Within vdW-DF3-opt1, CrB-type scandium monosilicide (Cmcm, no. 63) ((100) biaxial strain, ε = +3%) is found to have a density of states within about 0.2 eV of the Fermi level of 0.612 states/eV per atom and a mean Fermi velocity of 3.802 10⁵ m/s.
SnCr2Nb6 (Imm2, no. 44) ((001) biaxial strain, ε = +1.5%) was studied in PET-MAD-S 1.6 (machine-learned potential), where its energy relative to the unstrained cell equals 5.090 meV/atom and its mean in-plane stress, positive in tension equals 3.096 GPa.
Within r2SCAN+D3(BJ), VRe2S4Se2 (P3m1, no. 156) is found to have a density of states within about 0.2 eV of the Fermi level of 0.534 states/eV per atom, a spin polarisation near the Fermi level of 19.32 % and a largest spin moment on one atom of 1.002 μB.
Within LDA+U, MnUBa2S6 (Fm-3m, no. 225) (+1.5% strain applied along the [110] axis) is found to have a theoretical band gap of 0.29 eV.
Hg5Pb3Te8 (P3m1, no. 156) was studied in DFT-HSE06, where its theoretical smallest direct gap equals 0.433 eV.
In5As2P2Sb (P1, no. 1) (P1 atomic arrangement with 44% mixed pairs) was studied in DFT-HSE06, where its theoretical band gap equals 0.61 eV.
Within DFT (LDA), ZrCrSe4 (P2/m) is found to have a density of states within about 0.2 eV of the Fermi level of 0.446 states/eV per atom, a spin polarisation near the Fermi level of 63.54 % and a largest spin moment on one atom of 2.388 μB.
FeCoPtNi5 (Pmm2) was studied in EAM (force field), where its shear modulus (Hill average) equals 67.59 GPa, its Young's modulus (Hill average) equals 180.6 GPa, its Poisson's ratio (Hill average) equals 0.336, its longitudinal speed of sound in a polycrystal equals 4.957 km/s, its transverse speed of sound in a polycrystal equals 2.462 km/s and its elastic Debye temperature equals 367.3 K.
AgLaO (P4/nmm, no. 129) was studied in WC, where its formation energy equals -2.01 eV per atom.
Within DFT-PBEsol, Co3Fe (P63/mmc, no. 194) is found to have a bulk modulus of 226 GPa.
Within r2SCAN+D3(BJ), ordered ZrS0.5Se1.5 (Cm, no. 8) is found to have a density of 6.217 g/cm³, a mean distance to the nearest neighbour of 2.594 Å, a lattice constant a of 8.137 Å, a lattice constant b of 6.240 Å, a lattice constant c of 6.250 Å and a β of the conventional cell of 130.5 °.
Within DFT-r2SCAN, NiCo4Ir3 (P4mm, no. 99) (fixed Ir3Co4Pt cell) is found to have a density of states within about 0.2 eV of the Fermi level of 1.122 states/eV per atom, a spin polarisation near the Fermi level of -47.93 % and a largest spin moment on one atom of 2.158 μB.
A sheet of As2Sb2STe5 was studied in SevenNet-0 (machine-learned potential), where its formation energy equals -0.12 eV per atom.
Within DFT-r2SCAN, Sn3Cu (Pm-3m, no. 221) (fixed CuIn3 cell) is found to have a mean distance to the nearest neighbour of 3.131 Å and a mean distance from the Sn site to its 12 nearest neighbours of 3.131 Å.
Within DFT-PBEsol, Al8Pt4IrCo (C2/m, no. 12) is found to have a theoretical band gap of 0.00 eV.
Within DFT-r2SCAN, RhMgCa2O6 (R-3, no. 148) (fixed Sr2MgRhO6 cell) is found to have a largest spin moment on one atom of 1.487 μB.
Within AM05, MnFe2Pt2Ni (P4/mmm) (remark: not the ground state) is found to have a density of states within about 0.2 eV of the Fermi level of 0.915 states/eV per atom, a spin polarisation near the Fermi level of -38.67 % and a largest spin moment on one atom of 3.477 μB.
Within BEEF-vdW, Ge6Se5Te (C2/m) (at 0.5 GPa) is found to have a volume of 24.9 Å³ per atom.
Within DFT-HSE06, Zn2CdSeTe2 (P3m1, no. 156) is found to have a theoretical band gap of 1.03 eV.
Within MACE-MPA-0 (machine-learned potential), Ag5Mn3 (P2/m, no. 10) is found to have a bulk modulus of 88 GPa.
Within DFT-HSE06, orthorhombic tin monoselenide (Pnma, no. 62) (+0.75% strain applied along the [001] axis) is found to have a theoretical band gap of 1.10 eV. In the lab, unstrained SnSe (orthorhombic Pnma layered) shows a band gap of 0.94 eV (powder, 300 K, diffuse reflectance).
Within DFT-PBEsol, Ti2Fe2Rh2SiAl (P-4m2, no. 115) is found to have a lowest optical phonon at the zone centre (negative if imaginary) of 143.8 cm⁻¹.
Within rVV10, ScCuBrI3 (P1, no. 1) (remark: doubtful) is found to have a mean electron effective mass of 2.73 electron masses.
Within PET-OMat-S (machine-learned potential), chromium diarsenide (CrAs2) (Pa-3, no. 205) is found to have a formation energy of 0.05 eV per atom.